Simulation summary

At the r2SCANh level, BeTiN2 (space group Pnma) shows a V/N of 9 Å³/atom. According to PBE, beta-Bi<sub>2</sub>Pd has a net spin moment of 0.0 Bohr magnetons per atom. At the r²SCAN level, NpNi5 (space group P6/mmm) shows a maximum local magnetic moment of 3.26 μ_B, a net magnetization of 0.27 T, a modulus of the electron spin polarization P(E<sub>F</sub>) of 59 % and an energy of the lowest non-ferromagnetic order relative to the ferromagnetic state of 66 meV per magnetic atom. At the r²SCAN level, AlBP2O8 (space group C2) shows a formation enthalpy of -2.6 eV/atom. According to r²SCAN, CoLiSb (space group F-43m, cubic) has a maximum local magnetic moment of 1.71 μ_B, a net magnetization of 0.00 T, a modulus of the electron spin polarization P(E<sub>F</sub>) of 0.0 % and an energy of the lowest non-ferromagnetic order relative to the ferromagnetic state of -87.6 meV per magnetic atom. According to r2SCAN+rVV10, CsVH3 (space group P63/mmc) has a theoretical density of 3.60 g/cm³, an energy relative to competing phases of -64 meV atom⁻¹ and an atomization energy per atom of 2.91 eV/atom. At the PBE level, C16 NiZr<sub>2</sub> shows a bulk modulus B<sub>0</sub> of 120 GPa. Experiment gives NiZr2 (I4/mcm) a bulk modulus of 119 GPa (CuAl2 (C16) type, extrapolated to 0 K). At the r²SCAN level, PdZr (space group Cmcm, orthorhombic) shows a net spin moment of 0.0 Bohr magnetons per atom. According to r2SCAN+U, monoclinic sodium nickel dioxide has a maximum local magnetic moment of 1.00 μ_B. Experiment gives it an ordered moment of 1 μB (monoclinic Jahn-Teller distorted layered structure, powder, for Ni, neutron diffraction). At the r2SCAN+rVV10 level, thallium monoselenide (space group P6<sub>3</sub>/mmc, hexagonal) shows a V/N of 27 Å³/atom. As measured, TlSe (I4/mcm) has a volume of 28.02 Å³/atom (diffraction). According to r²SCAN, Mo<sub>3</sub>TlS<sub>3</sub> (space group P6<sub>3</sub>/m, hexagonal) has an energy relative to competing phases of -29 meV atom⁻¹. At the PBE level, Heusler MnFe<sub>2</sub>Ge shows a maximum local magnetic moment of 2.54 μ_B, a net magnetization of 0.00 T, a modulus of the electron spin polarization P(E<sub>F</sub>) of 0.0 % and an energy of the lowest non-ferromagnetic order relative to the ferromagnetic state of -14 meV per magnetic atom. When MnFe2Ge (alloy, P63/mmc) is measured, the saturation moment per atom is 1.375 μB (saturation magnetization).